compound, symmetry, method, remark, result, experimental value
Cs2IrOCl5, I4mm, LDA, -, 58.4 nm reflectivity calculated with time-dependent DFT 10.2 %; 30.4 nm reflectivity calculated with time-dependent DFT 0.38 %; absorption length at 58.4 nm (TDDFT) 10.5 nm; absorption length at 30.4 nm (TDDFT) 72.3 nm, -
thallium phosphide Tl3P11, #8, r²SCAN, -, volume 25.2 Å^3/atom, -
scandium gallium oxide ScGaO3, #185, HSE06, -, static dielectric constant 14.7, -
Ag3Hg intermetallic, #194, isotropic Eliashberg theory in r2SCAN, -, superconducting transition temperature from isotropic Eliashberg theory 0.0 K, -
chromium tin selenide CrSnSe3, #148, Boltzmann equation in r2SCAN+rVV10, without scattering by spins, ratio of the largest to the smallest principal lattice thermal conductivity at 300 K in r2SCAN with van der Waals interactions 7.7; smallest eigenvalue of the κ_L tensor at 300 K (r2SCAN-BTE) 0.86 W/m·K; average lattice thermal conductivity at 300 K from the Boltzmann transport equation with r2SCAN 4.73 W/m·K, -
barium calcium tungstate (Ba2CaWO6), #87, HSE06, -, calculated E_g^dir 4.36 eV; calculated band-gap energy (incl. SOC) 4.33 eV, "band gap = 3.6 eV (powder, diffuse reflectance)"
Sc4TiN5, I4/mmm, r²SCAN, -, "ρ(300 K) for 8 nm × 8 nm wire (r2SCAN, SOC-corrected where applicable) 51.5 μΩ-cm; electron transport relaxation time τ_tr at 300 K (Drude model, r2SCAN, incl. any SOC correction) 12.5 fs; ρ_ph(77 K) from Ziman's formula (r2SCAN, with any SOC correction) 2.53 μΩ-cm; Drude plasma energy at the r2SCAN level, with any correction for the spin-orbit interaction 3.57 eV; phonon-limited (1/ρ)(dρ/dT) at T = 300 K 0.444 % per K; r2SCAN electrical resistivity anisotropy ratio (max/min, including any SOC correction) 2.06", -
α-lithium aluminate, -, r²SCAN, -, calculated band gap E_g 7.47 eV, -